Computed values

* InAlSb₂ (#156), (0001) in-plane biaxial strain of -0.75%: r2SCAN0 computed lowest direct bandgap 1.975 eV
* TaAs2 (P6422): LDA N(E) within ~0.2 eV of EF 0.525 states/eV per atom
* Rb₂NaRhF₆ (#225): GGA-PBEsol V/N 15.2 Å^3/atom; vs experiment: volume 15.31 Å³/atom (diffraction)
* NbNiAl (#216): GGA-PBEsol lowest zone-centre optic mode frequency (negative when imaginary) 265.7 cm^-1
* Sr₅MgO₆ (#12), (100) in-plane biaxial strain of +3%: r2SCAN+D3(BJ)-ATM computed lowest direct bandgap 3.959 eV
* tetragonal SrCuO₂: SOGGA (remark: without LO-TO splitting) maximum zone-center phonon frequency (no LO-TO splitting) 525 cm^-1; vs experiment: SrCuO2 (Cmcm): highest zone-centre phonon 580 cm⁻¹ (single crystal, polarized far-infrared reflectivity fit)
* Mg₂ZnCd₂S₅ (#44): r²SCAN hole eff. mass (directional harmonic avg.) 0.667 m_0, largest normal-mode wavenumber at the simulation cell's Brillouin-zone center 360.7 cm^-1, excess enthalpy over a mechanical mixture of Imm2 Mg₂Zn₃S₅ and Imm2 Mg₂Cd₃S₅ 2.027 meV atom⁻¹
* SrMg2H6 (P-31m): GGA-PBEsol static dielectric constant 23.0
* ZnSb₂ (#33): GGA-PBEsol V/N 30.5 Å^3/atom
* Ca₂AuBi (#225), (001) in-plane biaxial strain of -0.75%: r²SCAN (remark: without LO-TO splitting) maximum zone-center phonon frequency (no LO-TO splitting) 177 cm^-1
* Ag₄Au₄Se₃S (#8): PET-OMat-S+D3(BJ) (machine-learned potential) (remark: doubtful: it relaxed to a cell whose proportions differ from the given one's by over 8%) formation energy from the elements 0.02 eV atom⁻¹
* NaSrTeI (#160): SCAN (remark: doubtful: it includes the strain energy of another functional's geometry) formation energy from the elements -1.70 eV atom⁻¹
* BaCu₂GeSe₄ (#23), (001) in-plane biaxial strain of +0.75%: GGA-PBEsol E_strain 0.629 meV atom⁻¹, average in-plane stress (tensile positive) 0.539 GPa
* Ag₂CdGeCl₆ (#146): GGA-PBEsol Debye characteristic temperature from elastic data 171.5 K
* In₅PAs₄ (#119), (001) in-plane biaxial strain of +1.2%: SOGGA11 V/N 28.6 Å^3/atom
* Hf₃ZrO (#221): BEEF-vdW N(E) within ~0.2 eV of EF 0.716 states/eV per atom